r2SCAN predicts that Ga2Al3P4As in Imm2 (+2.4% biaxial strain in the (010) plane) has an a-axis length of 3.989 Å, a lattice constant b of 3.850 Å, a lattice constant c of 28.18 Å, a density of 3.217 g/cc, an avg. NN distance r_NN of 2.397 Å and a smallest first-neighbour distance of arsenic of 2.449 Å. PBEsol predicts that ordered CaCuSi₀.₅Ge₀.₅ in P6̄m2 has a lowest zone-center optical phonon frequency (negative if imaginary) of 88.19 cm⁻¹. PBEsol predicts that PtAl₅ in C2/m (remark: without LO-TO splitting) has a highest-frequency Γ mode without LO–TO splitting of 383 cm⁻¹. HISS gives B-tantalum pentoxide (-0.5% isotropic strain within the (001) plane) a calculated minimum direct band gap of 5.806 eV. When unstrained Ta2O5 (Amm2) is measured, the band gap is 4.0 eV (powder, diffuse reflectance). HSE06 gives iridium in R3̄m a density of states within about 0.2 eV of the Fermi energy of 0.744 states/eV per atom and an average electron speed at the Fermi level of 7.102 10⁵ m/s. HSE06 predicts that LiLuNiSn in F4̄3m has a calculated minimum direct band gap of 1.071 eV. r²SCAN+SOC gives Pd₂CdCu₃ in P4/mmm a cell volume per atom of 14 Å³/atom. HSE06 gives Cs₂KZrOH₅ in I4mm a calculated minimum direct band gap of 3.747 eV. LDA predicts that InGa₃BBi₅ in R3m has a cell volume per atom of 30 Å³/atom. AM05 predicts that MgZn₂O₃ in I4̄m2 (under 8 GPa) has a calculated minimum direct band gap of 1.648 eV. Measurements on MgZn2O3 (alloy, P63mc) find a band gap of 3.99 eV (film, optical transmission). PBEsol predicts that ordered Mg₀.₅Cd₀.₅CN₂ in R3̄m ((1+1) SL) has an electron band mass of 0.87 m_0. HSE06 predicts that CsAlS2 in C2/c (+2.4% uniaxial strain along [010]) has a calculated band gap of 4.4 eV. r²SCAN+D4 predicts that CdZn2S3 in Cc (at 8 GPa) has an average electronic part of the relative permittivity of 5.506 and a long-wavelength index of refraction (isotropic average) of 2.346. SG4 gives MgZrIrGa in F4̄3m a lowest zone-center optical phonon frequency (negative if imaginary) of 139.5 cm⁻¹ and a n_e − n_o of 0.000. PBEsol gives WMo₂ in Fd3̄m a heat of formation of 0.4 eV/atom. PBEsol gives Sn₆SeTe₅ in C2/m (remark: without LO-TO splitting) a highest-frequency Γ mode without LO–TO splitting of 126 cm⁻¹.